| crystal | symmetry | system | theory | remark | result | experiment |
|---|---|---|---|---|---|---|
| Au₇In₂Pd₂ | Immm, #71 | - | optB88-vdW | doubtful: it includes the strain energy of another functional's geometry | formation energy -0.13 eV/atom | - |
| β-CCuNS | R3m, #160 | - | GGA-PBEsol | - | volume 16.6 Å³/atom | CCuNS (Pbca): volume = 16.53 Å³/atom (diffraction) |
| AlCTiW | P-6m2, #187 | [1-100] axis strained uniaxially by -1% | r²SCAN | - | lattice constant a 2.988 Å; lattice constant c 13.68 Å; density 8.447 g/cm³; mean distance to the nearest neighbour 2.273 Å; shortest distance from W to its first shell of neighbours 2.119 Å; longest distance from W to its first shell of neighbours 2.127 Å | - |
| MgSn₃ | P4/mmm, #123 | - | HSE06 | - | density of states within about 0.4 eV of the Fermi level 0.451 states/eV per atom | - |
| Br₄Na₂Zn | Cmmm, #65 | (001)-plane biaxial strain: +2% | r²SCAN | - | calculated band gap 3.80 eV | - |
| Co₇Fe | Fm-3m, #225 | (001)-plane biaxial strain: +2% | GGA-PBEsol | - | density 9.143 g/cm³; mean distance to the nearest neighbour 2.451 Å; shortest distance from Fe to its first shell of neighbours 2.451 Å; longest distance from Fe to its first shell of neighbours 2.506 Å; strain normal to the (001) plane -2.542 % | - |
| At₂Mg | P-3m1, #164 | - | r²SCAN+D3(BJ) | - | bulk modulus 17 GPa | - |
| Ge₂HfPd₂ | I4/mmm, #139 | constrained to the Co₂HfGe₂ lattice | LDA | - | density of states within about 0.2 eV of the Fermi level 0.468 states/eV per atom | - |